Benchmark for KNaLaNbO5 (P4/nmm)

Lattice constant a. Calculations give 5.796 Å with r²SCAN and 5.791 Å with HSE06. In the lab it is 5.814 Å (diffraction).

Volume. Calculations give 15.43 Å³/atom with r²SCAN, 15.22 Å³/atom with r2SCAN+rVV10, 15.48 Å³/atom with HSE06, 15.42 Å³/atom with the RPA on the volume (on PBEsol's orbitals), 15.24 Å³/atom with GGA-PBEsol and 15.52 Å³/atom with SevenNet-l3i5+D3(BJ) (machine-learned potential). Measurements give 15.55 Å³/atom (diffraction).

Lattice constant c. Calculations give 8.272 Å with r²SCAN and 8.306 Å with HSE06. Experiment gives 8.28 Å (diffraction).